First-principles data

[DFT-PBEsol] Ca₃FeN₃ (P6₃/m), biaxial ε∥ = +0.5%, (0001) plane: computed band gap = 0.00 eV
[GW (G₀W₀@PBE)] SnGe₃SSe₃ (Pm), +3.6% strain applied along the [010] axis: computed direct band gap = 1.049 eV
[DFT-PBEsol] ZrGeO₄ (Cmmm), +2% strain applied along the [100] axis (remark: without LO-TO splitting): highest optical phonon frequency at Γ = 768 cm-1; vs measured: unstrained ZrGeO4 (I41/a): highest zone-centre phonon = 802 cm⁻¹ (powder, Raman spectroscopy)
[r²SCAN+rVV10] VReS₂Te₂ (P-6m2), under 1 GPa pressure: magnetization M = 0.21 Bohr magnetons per atom
[MACE-MPA-0 (machine-learned potential)] GeSi2N4 (Pm): average volume per atom = 11.2 Å^3/atom
[DFT-PBE] SnGeSi (Cm), biaxial ε∥ = -0.8%, (001) plane (remark: doubtful: the gap is so narrow that the bands may be crossed or inverted): computed direct band gap = 0.041 eV
[DFT-PBEsol] RbAu₃AsI (P3m1): average volume per atom = 31.4 Å^3/atom
[r²SCAN+D3(BJ)] LaYO₃ (P-3m1), biaxial ε∥ = +1.6%, (0001) plane: me* = 1.01 m_e
[MACE-MPA-0 (machine-learned potential)] CaCdZn10 (P6/mmm): lowest ω_opt(Γ) (< 0 if imaginary) = -34.62 cm-1
[rSCAN] LaYSc₂O₆ (R32), under 2 GPa pressure: computed direct band gap = 4.525 eV
[r²SCAN+SOC] YSc₂AlN₄ (I4/mmm): me* = 0.30 m_e
[PET-OMAD-S (machine-learned potential)] InGa₂P₃ (Cc): E_form = -0.33 eV atom⁻¹